AM05 run on Co-Cu-Al compound CoCuAl2 (P4/mmm), -1.5% strain applied along the [100] axis finished: net magnetic moment μ = 0.0 Bohr magnetons per atom
PBE run on titanium manganese lead silicide TiMnPb2Si2 (C2/m) finished: net magnetic moment μ = 0.6 Bohr magnetons per atom
PBE run on PrOCl (P4/nmm) finished: net magnetic moment μ = 0.7 Bohr magnetons per atom
revPBE run on beryllium vanadium oxide Be3VO4 (Pm-3m) finished: net magnetic moment μ = 0.0 Bohr magnetons per atom
LDA run on scandium iron germanide ScFeGe (P-62m), +1% biaxial strain in (10-10), no Poisson relaxation finished: net magnetic moment μ = 0.6 Bohr magnetons per atom
r2SCAN run on silver chromium tantalum oxide Ag2Cr3TaO8 (P6_3mc) finished: net magnetic moment μ = 0.6 Bohr magnetons per atom
LAK run on Mg4VN4 (P-43m), +2.4% biaxial strain in the (110) plane, other dimensions held finished: net magnetic moment μ = 0.1 Bohr magnetons per atom
PBEsol run on hercynite (Al2FeO4), +0.75% (001) biaxial strain finished: net magnetic moment μ = 0.0 Bohr magnetons per atom
LAK run on CoPd (P-6m2) finished: net magnetic moment μ = 1.1 Bohr magnetons per atom [experimental value: CoPd (alloy, Fm-3m): saturation moment per atom = 1.165 μB (magnetic induction)]
HSE03 run on CuInSn2O6 (Pmm2), +2.4% uniaxial strain along [001], other dimensions held finished: net magnetic moment μ = 0.0 Bohr magnetons per atom
BLYP run on MnSe (R-3m) finished: net magnetic moment μ = 0.0 Bohr magnetons per atom
PBE+U run on Gd-Zn-Ga compound Gd3Zn6Ga2 (I4mm) finished: net magnetic moment μ = 1.3 Bohr magnetons per atom
RPBE run on lanthanum cobalt aluminum oxide La2CoAlO6 (P4/mmm) finished: net magnetic moment μ = 0.1 Bohr magnetons per atom
LDA run on strontium manganese cobalt oxide Sr2MnCoO6 (P4/mmm), -2.4% biaxial strain in (100), no Poisson relaxation finished: net magnetic moment μ = 0.4 Bohr magnetons per atom
r2SCAN run on L12 Co3Ti (Pm-3m), -1% (110) biaxial strain (remark: doubtful) finished: net magnetic moment μ = 0.7 Bohr magnetons per atom
PW91 run on Nb-Co-Al compound Nb2CoAl (F-43m) finished: net magnetic moment μ = 0.5 Bohr magnetons per atom